Computed values

PBE0 predicts that Al1 Ga1 In1 O6 Sc1 (space group No. 8) (ε_biax = +2.4% in the (001) plane, all other strains zero) has a theoretical band gap of 4.95 eV. PW91 gives S5 Se1 Ti6 (space group No. 187) (-1.5% biaxial strain parallel to (0001)) a density of states within about 0.4 eV of the Fermi level of 0.503 states/eV per atom. PET-OMAD-S (machine-learned potential) predicts that Al6 Cu1 Pt2 Ti3 (space group No. 44) has a bulk modulus of 128 GPa. DFT-PBE predicts that Co1 Cu1 In1 Sb1 (space group No. 31) (+1.2% biaxial strain parallel to (001)) has a lattice constant a of 4.036 Å, a lattice constant b of 5.162 Å, a lattice constant c of 7.046 Å, a density of 8.122 g/cm³, a mean distance to the nearest neighbour of 2.566 Å and a shortest distance from Sb to its first shell of neighbours of 2.585 Å. PBE+D3(BJ) gives ordered Ga₂Se₁.₅Te₁.₅ (space group No. 10) (using the Al₄Se₃Te₃ cell parameters) a density of states within about 0.2 eV of the Fermi level of 0.356 states/eV per atom. DFT-PBE gives ordered Sn₀.₂₅Si₀.₇₅ (space group No. 115) (uniaxial [110] strain of +0.75%) a volume of 23.9 Å³ per atom. DFT-PBE predicts that VW2N3 (space group R32) has a density of states within about 0.2 eV of the Fermi level of 0.556 states/eV per atom, a Drude plasma energy (mean over directions) of 6.102 eV, a Drude plasma energy (in the basal plane) of 5.886 eV, a Drude plasma energy (along c) of 6.513 eV, a resistivity times mean free path, ρλ (mean over directions) of 6.867 10⁻¹⁶ Ω m² and a resistivity times mean free path, ρλ (in the basal plane) of 7.320 10⁻¹⁶ Ω m². r2SCAN+D3(BJ)-ATM predicts that Ga2 Li1 Na1 Se4 (space group No. 20) has a mean electron effective mass of 0.29 electron masses. DFT-PBEsol gives disilicon dinitride oxide (Si₂N₂O) (space group No. 36) a static dielectric constant of 6.2. As measured, Si2N2O (Cmc21) has a static permittivity of 6.17 (dielectric measurement at 1 MHz). SevenNet-0 (machine-learned potential) gives Ba2 Fe1 Mn1 O6 (space group No. 123) a shear modulus (Hill average) of 56.74 GPa, a Young's modulus (Hill average) of 147.9 GPa, an elastic constant C11 of 170.8 GPa, an elastic constant C12 of 97.99 GPa, an elastic constant C13 of 102.5 GPa and an elastic constant C33 of 182.2 GPa. DFT-PBE predicts that SnSi5C4Ge2 (space group P3m1) (-1.2% uniaxial strain along [1-100]) (remark: doubtful) has an energy relative to the unstrained cell of 0.946 meV/atom. PET-OMAD-S (machine-learned potential) gives Al1 As1 In1 Sb1 (space group No. 160) (-1.2% biaxial strain parallel to (0001)) (remark: without LO-TO splitting) a highest zone-center phonon frequency of 343 cm⁻¹. WC gives Y2ScInN4 (space group P4mm) a mean electron effective mass of 0.21 electron masses. DFT-PBE gives zinc telluride (ZnTe) (uniaxial [001] strain of +1.6%) (remark: doubtful) a static dielectric constant of 12.2. In experiments on unstrained ZnTe (zincblende, F-43m), the static permittivity is 10.1 (single crystal). DFT-PBEsol gives ordered Hf₀.₂₅Ti₀.₇₅O₂ (space group No. 8) (+2.4% biaxial strain parallel to (001)) a mean electron effective mass of 0.73 electron masses. rSCAN predicts that aluminium nitride (AlN) has a volume of 10.4 Å³ per atom. Measurements on AlN (P63mc) find a volume of 10.43 Å³/atom (diffraction). DFT (r2SCAN) gives Cd1 Mg1 S1 Te1 (space group No. 156) a lowest optical phonon at the zone centre (negative if imaginary) of 41.92 cm⁻¹. CHGNet 0.3.0 (machine-learned potential) predicts that Ba3Au2 (space group R-3) (-2% biaxial strain in the (0001) plane) has an energy relative to the unstrained cell of 2.672 meV/atom and a mean in-plane stress, positive in tension of -0.565 GPa. MACE-MPA-0 (machine-learned potential) predicts that cubic lead(II) titanate (starting symmetry: Pmmm) has an energy relative to the P4mm structure of 47.41 meV/atom. MACE-MPA-0 (machine-learned potential) predicts that ordered Sn₀.₅Si₀.₅O₂ (space group No. 166) has a shear modulus (Hill average) of 17.25 GPa, a Young's modulus (Hill average) of 48.66 GPa, an elastic constant C11 of 119.0 GPa, an elastic constant C12 of 60.00 GPa, an elastic constant C13 of 70.82 GPa and an elastic constant C33 of 210.4 GPa. SevenNet-0 (machine-learned potential) predicts that Cu1 O1 Sc1 Te1 (space group No. 25) (remark: doubtful: it relaxed to a cell whose proportions differ from the given one's by over 8%) has a formation energy of -1.36 eV per atom. DFT (r2SCAN) predicts that Al2 O6 Pb1 Zr1 (space group No. 44) (remark: doubtful: it includes the strain energy of another functional's geometry) has a formation energy of -2.89 eV per atom. DFT-PBEsol predicts that Co3 Fe2 Ni3 (space group No. 99) (remark: doubtful: it includes the strain energy of another functional's geometry) has a formation energy of -0.02 eV per atom. DFT (r2SCAN) gives Ir1 Mn6 N2 Ni1 (space group No. 123) (at a pressure of 10 GPa) a density of states within about 0.2 eV of the Fermi level of 1.126 states/eV per atom. DFT (r2SCAN) gives Mo2 N3 Nb1 (space group No. 174) (uniaxial [0001] strain of -0.75%) a lattice constant a of 5.157 Å, a lattice constant c of 2.869 Å, a density of 8.214 g/cm³, a mean distance to the nearest neighbour of 2.037 Å, a shortest distance from N to its first shell of neighbours of 1.979 Å and a longest distance from N to its first shell of neighbours of 2.158 Å. DFT-PBEsol predicts that AgCuAl (space group P3m1) (at 9 GPa) has a volume of 13.6 Å³ per atom. PBEsol+D3(BJ) predicts that CaZn2P2 (space group P-3m1) (+1% biaxial strain in the (0001) plane) has a theoretical smallest direct gap of 0.937 eV. DFT-PBE predicts that Al1 C2 Ge1 Ti4 (space group No. 187) has a volume of 13.7 Å³ per atom. DFT-PBE predicts that C2 Nb1 Ti1 (space group No. 123) has a density of 6.356 g/cm³, a mean distance to the nearest neighbour of 2.200 Å, a lattice constant a of 3.128 Å, a lattice constant c of 4.400 Å and a mean distance from the Nb site to its 6 nearest neighbours of 2.208 Å. PBE+U predicts that Cs2 Cu1 F12 V3 (space group No. 12) has a largest spin moment on one atom of 2.040 μB. DFT (r2SCAN) gives Fe (space group Im-3m) (remark: doubtful) a volume of 11.7 Å³ per atom. In the lab, it shows a volume of 11.70 Å³/atom (8 K, diffraction). DFT (r2SCAN) predicts that Al3 Ga1 O12 Zn6 (space group No. 8) (+1% biaxial strain parallel to (001)) has a mean electron effective mass of 0.29 electron masses.